r2SCAN predicts that a neutral vacancy on the potassium sublattice (VK) in NbKRb₂O₄ [I-42m, no. 121] (40 atoms/cell) has a calculated largest eigenvalue gap in the neighborhood of the Fermi level of 3.948 eV and a calculated highest occupied to lowest unoccupied eigenvalue gap of 0.000 eV.
HSE06 gives Sn substituting for Bi (3-fold site) in Bi2OS2 [Cmc21] (1 in 12) a calculated largest eigenvalue gap in the neighborhood of the Fermi level of 0.608 eV, a calculated highest occupied to lowest unoccupied eigenvalue gap of 0.559 eV, a total spin moment per cell of 1 Bohr magnetons and a highest spin moment of any atom of 0.138 Bohr magnetons. In experiments on Bi2OS2 (P4/nmm), the optical gap is 0.99 eV (from a Tauc plot that assumes a direct transition, at an unstated temperature, by diffuse reflectance, on a powder).
HSE06 gives TaSr₂N₃ [C2/c, no. 15] a calculated largest eigenvalue gap in the neighborhood of the Fermi level of 3.530 eV and a calculated highest occupied to lowest unoccupied eigenvalue gap of 3.530 eV.
HSE06 gives TiAg₄Se₄ [I-42m, no. 121] a calculated largest eigenvalue gap in the neighborhood of the Fermi level of 1.882 eV and a calculated highest occupied to lowest unoccupied eigenvalue gap of 1.882 eV.
HSE06 predicts that a neutral antimony antisite on the sodium site (SbNa) in Na₂CsSbSe₄ [I-42m, no. 121] (32 atoms/cell) has a calculated largest eigenvalue gap in the neighborhood of the Fermi level of 1.316 eV and a calculated highest occupied to lowest unoccupied eigenvalue gap of 0.800 eV.
AM05 predicts that calcium orthostannate [Pbam, no. 55] has a calculated largest eigenvalue gap in the neighborhood of the Fermi level of 2.936 eV and a calculated highest occupied to lowest unoccupied eigenvalue gap of 2.936 eV. As measured, Ca2SnO4 (Pbam) has a band gap of 5.05 eV.
PBEsol+SOC predicts that Y6UO12 [R-3] has a calculated largest eigenvalue gap in the neighborhood of the Fermi level of 1.780 eV and a calculated highest occupied to lowest unoccupied eigenvalue gap of 1.780 eV.
HSE06 predicts that Sb substituting for Te (site 2 of 4) in HgZn5Te6 [R3] (1 in 12) (remark: doubtful) has a calculated largest eigenvalue gap in the neighborhood of the Fermi level of 1.436 eV.
HSE06 predicts that mercury replacing zinc (HgZn) (site 3 of 6) in Zn₆Mg₂S₅Se₃ [P3m1, no. 156] (1 out of 18) has a calculated largest eigenvalue gap in the neighborhood of the Fermi level of 2.565 eV and a calculated highest occupied to lowest unoccupied eigenvalue gap of 2.565 eV.
r2SCAN gives Ge substituting for P in Al2BP2As [I-4m2] (1 in 18) a calculated largest eigenvalue gap in the neighborhood of the Fermi level of 0.538 eV and a calculated highest occupied to lowest unoccupied eigenvalue gap of 0.000 eV.
HSEsol predicts that a neutral interstitial oxygen atom (Oᵢ) in Zn₃GeTe₂F₆ [C2, no. 5] (36 atoms/cell) has a calculated largest eigenvalue gap in the neighborhood of the Fermi level of 2.670 eV and a calculated highest occupied to lowest unoccupied eigenvalue gap of 2.670 eV.
OFR2 predicts that arsenic replacing nitrogen (AsN) (site 2 of 3) in Y₂C₃N₆ [C2/m, no. 12] (doped with 16.7% arsenic) has a calculated largest eigenvalue gap in the neighborhood of the Fermi level of 1.414 eV and a calculated highest occupied to lowest unoccupied eigenvalue gap of 1.414 eV.
HISS+SOC predicts that aluminum replacing indium (AlIn) in chalcopyrite copper indium telluride (1 out of 8) has a calculated largest eigenvalue gap in the neighborhood of the Fermi level of 1.337 eV and a calculated highest occupied to lowest unoccupied eigenvalue gap of 1.337 eV. In the lab, undoped CuInTe2 (I-42d) shows a band gap of 0.95 eV.
SOGGA11-X gives SnPb₆Se₄Te₃ [Cm, no. 8] a calculated largest eigenvalue gap in the neighborhood of the Fermi level of 2.053 eV and a calculated highest occupied to lowest unoccupied eigenvalue gap of 2.053 eV.
r2SCAN predicts that S substituting for P (site 5 of 5) in In8P5As3 [P3m1] (1 in 15) has a calculated largest eigenvalue gap in the neighborhood of the Fermi level of 0.373 eV and a calculated highest occupied to lowest unoccupied eigenvalue gap of 0.000 eV.
HSE06 predicts that a neutral Mo interstitial in K2MoO2S2 [C2/c] (28-atom cell) has a calculated largest eigenvalue gap in the neighborhood of the Fermi level of 1.609 eV, a calculated highest occupied to lowest unoccupied eigenvalue gap of 1.609 eV and a total spin moment per cell of 2 Bohr magnetons.
r2SCAN+D3(BJ) gives a neutral S vacancy (site 3 of 3) in HfPt3S3Se5 [Cm] (24-atom cell) a calculated largest eigenvalue gap in the neighborhood of the Fermi level of 0.305 eV and a calculated highest occupied to lowest unoccupied eigenvalue gap of 0.000 eV.
r2SCAN gives a neutral interstitial oxygen atom (Oᵢ) in silicon [C2/m, no. 12] (54 atoms/cell) a calculated largest eigenvalue gap in the neighborhood of the Fermi level of 0.794 eV and a calculated highest occupied to lowest unoccupied eigenvalue gap of 0.794 eV. Measurements on undoped Si (diamond, Fd-3m) find a band gap of 1.14 eV.
PBEsol gives BaSrTiS4 [P21/m] a calculated largest eigenvalue gap in the neighborhood of the Fermi level of 2.068 eV and a calculated highest occupied to lowest unoccupied eigenvalue gap of 2.068 eV.
SCAN+rVV10 gives a neutral interstitial copper atom (Cuᵢ) in scandium(III) telluride [P-1, no. 2] (30 atoms/cell) a calculated largest eigenvalue gap in the neighborhood of the Fermi level of 0.458 eV and a calculated highest occupied to lowest unoccupied eigenvalue gap of 0.000 eV.
PBEsol predicts that a neutral vacancy on the germanium sublattice (VGe) in potassium germyl [Pmn2₁, no. 31] (40 atoms/cell) has a calculated largest eigenvalue gap in the neighborhood of the Fermi level of 2.147 eV and a calculated highest occupied to lowest unoccupied eigenvalue gap of 2.147 eV.
LDA predicts that Cs₃GeF₇ [P4/mbm, no. 127] has a calculated largest eigenvalue gap in the neighborhood of the Fermi level of 4.510 eV and a calculated highest occupied to lowest unoccupied eigenvalue gap of 4.510 eV.
MS2 gives magnesium orthosilicate [P-3m1, no. 164] a calculated largest eigenvalue gap in the neighborhood of the Fermi level of 5.243 eV and a calculated highest occupied to lowest unoccupied eigenvalue gap of 5.243 eV. In experiments on Mg2SiO4 (forsterite, Pnma), the band gap is 8.8 eV.
HSE06 gives bismuth replacing tellurium (BiTe) (site 4 of 7) in ZnHg₄Cd₂Te₇ [Cm, no. 8] (1 out of 21) a calculated largest eigenvalue gap in the neighborhood of the Fermi level of 0.265 eV and a calculated highest occupied to lowest unoccupied eigenvalue gap of 0.000 eV.